How well do first-principles methods describe CaMg2N2 (P-3m1)?

Band gap. Calculations give 2.13 eV with DFT (PBEsol), 3.27 eV with HSE06 hybrid DFT, 2.77 eV with r2SCAN meta-GGA, 2.19 eV with DFT-LDA, 3.77 eV with GW (G0W0@r2SCAN), 4.47 eV with QSGW, 4.25 eV with GLLB-SC, 4.11 eV with HISS, 3.98 eV with QSGW with the vertex, 3.92 eV with evGW0, 3.18 eV with GW (G0W0@PBE), 2.02 eV with DFT (PBE), 2.41 eV with MS2 and 2.25 eV with PBE+D3(BJ). Measurements give 3.2 eV (trigonal P-3m1, powder, 300 K, diffuse reflectance) and 3.25 eV (powder, optical reflectance).

Lattice constant a. Calculations give 3.53 Å with r2SCAN meta-GGA, 3.555 Å with DFT (PBE) and 3.526 Å with DFT (PBEsol). In the lab it is 3.54 Å.

Lattice constant c. Calculations give 6.058 Å with r2SCAN meta-GGA, 6.04 Å with DFT (PBEsol) and 6.117 Å with DFT (PBE). Measurements give 6.091 Å.